Simulation summary

α-BeCl2 (Ibam) by HSE06+D3(BJ) → theoretical VBM–CBM gap 7.9 eV
Sr6GeO8 (Fm-3m) by r2SCAN → theoretical VBM–CBM gap 2.0 eV
Sc2InAlN4 (R3m) by PBEsol → theoretical VBM–CBM gap 0.9 eV
face-centered cubic V by PBEsol → theoretical VBM–CBM gap 0.0 eV; vs measured: V (Im-3m): band gap = 0 eV (a metal, no gap)